Task: estimate the LDA result for Ta3MoCo2Cu2 (P4mm) (remark: doubtful: it includes the strain energy of another functional's geometry).
Answer: energy of formation 0.07 eV/atom

Task: estimate the PBEsol result for Cs2InBiI6 (R3).
Answer: energy of formation -1.11 eV/atom

Q: What does TPSS give for trigonal GaAl₂P₂As (P3m1) (remark: doubtful: it includes the strain energy of another functional's geometry)?
A: The energy of formation is -0.53 eV/atom.

Q: What does LDA give for rhombohedral TaMoS₂Se₂ (R3m) (remark: doubtful: it includes the strain energy of another functional's geometry)?
A: The energy of formation is -0.94 eV/atom.

Task: estimate the r²SCAN result for tetragonal Y₂ScBN₄ (I-4m2).
Answer: energy of formation -1.04 eV/atom

Task: estimate the r²SCAN result for Ag8CuSb3 (P3m1).
Answer: energy of formation 0.20 eV/atom

Task: estimate the r²SCAN result for rhombohedral Mg₄PdAu₂ (R-3m).
Answer: energy of formation -0.62 eV/atom

Task: estimate the AM05 result for monoclinic BaO₆Br₂ (C2/c).
Answer: energy of formation -0.79 eV/atom
When it is measured, the formation enthalpy is -752.7 kJ/mol (compiled standard thermochemical table).

Task: estimate the PET-OMAD-S (machine-learned potential) result for trigonal Y₂Pt₃PdGa₂ (P3m1).
Answer: energy of formation -1.02 eV/atom

Task: estimate the r2SCAN+rVV10 result for monoclinic NbSTe (Cm).
Answer: energy of formation -0.90 eV/atom

Q: What does r²SCAN give for rhombohedral GdAuAl₄Ge₂ (R-3m)?
A: The energy of formation is -0.51 eV/atom.

Task: estimate the r²SCAN result for monoclinic NbMo₂Pt₂Ga₆ (Cm).
Answer: energy of formation -0.23 eV/atom

Q: What does PBEsol give for orthorhombic Cs₂NiBi₂ (Cmcm)?
A: The energy of formation is -0.24 eV/atom.

Task: estimate the MACE-MPA-0 (machine-learned potential) result for hexagonal V₄AuAlC₂ (P-6m2).
Answer: energy of formation -0.47 eV/atom

Q: What does PBEsol give for Co3FeNi4 (Cm)?
A: The energy of formation is 0.00 eV/atom.

Q: What does vdW-DF2 give for rhombohedral Bi₂O₃ (R3m) (remark: doubtful: it relaxed to a cell whose proportions differ from the given one's by over 8%)?
A: The energy of formation is -1.33 eV/atom.
As measured, Bi2O3 (monoclinic, P21/c) has a formation enthalpy of -574 kJ/mol (298 K).

Task: estimate the MACE-MPA-0 (machine-learned potential) result for Mn2Pd4InPb (R-3m).
Answer: energy of formation -0.30 eV/atom

Task: estimate the PBEsol result for Sr2In6Cd (P-3m1).
Answer: energy of formation -0.35 eV/atom

Task: estimate the HSE06 result for tetragonal Fe₄RhPd₃ (P4/mmm) (remark: doubtful: it includes the strain energy of another functional's geometry).
Answer: energy of formation -0.37 eV/atom

Q: What does HSE06 give for Mo2WN (P63/mmc) (remark: doubtful: it includes the strain energy of another functional's geometry)?
A: The energy of formation is 0.08 eV/atom.

Task: estimate the SevenNet-l3i5+D3(BJ) (machine-learned potential) result for monoclinic AgCdInSe₃ (Cc).
Answer: energy of formation -0.42 eV/atom

Q: What does HSE06 give for rhombohedral InAl₃BP₅ (R3m) (remark: doubtful: it includes the strain energy of another functional's geometry)?
A: The energy of formation is -0.37 eV/atom.

Task: estimate the PET-OMat-S (machine-learned potential) result for monoclinic Mn₂Fe₂Pt₄Ni₅ (Cm).
Answer: energy of formation -0.17 eV/atom

Task: estimate the r²SCAN result for rhombohedral RbAgF₆ (R-3).
Answer: energy of formation -1.52 eV/atom

Task: estimate the PBEsol result for rhombohedral NbSb₆O₁₂ (R-3).
Answer: energy of formation -1.58 eV/atom

Task: estimate the r²SCAN result for tetragonal Ca₂Cr₂O₅ (P4/mmm) (remark: not the ground state).
Answer: energy of formation -2.61 eV/atom

Q: What does BEEF-vdW give for tetragonal Si₁₃C (I-4m2) (remark: doubtful: it includes the strain energy of another functional's geometry)?
A: The energy of formation is 0.13 eV/atom.

Q: What does RPA@r2SCAN give for tetragonal Hf₃PdNi₂ (P4/mmm)?
A: The energy of formation is -0.46 eV/atom.

Task: estimate the HSE06 result for tetragonal YPd₂P₂ (P4/nmm) (remark: doubtful: it includes the strain energy of another functional's geometry).
Answer: energy of formation -1.03 eV/atom

Q: What does LDA give for tetragonal CrCo₂Ni₉ (P4/mmm)?
A: The energy of formation is 0.02 eV/atom.

Task: estimate the r²SCAN result for tetragonal PbZn₄S₃Se₂ (I-4m2).
Answer: energy of formation -0.78 eV/atom

Q: What does r2SCAN+rVV10 give for orthorhombic Co₂PdSiO₄ (Fmm2) (remark: doubtful: it includes the strain energy of another functional's geometry)?
A: The energy of formation is -1.51 eV/atom.